Computed values

| Crystal | Space group | Theory | Volume [Å3/atom] | expt. |
|---|---|---|---|---|
| Al4CO4 | Cmc21 | DFT (PBEsol) | 12.5 | volume 12.46 Å³/atom (diffraction) |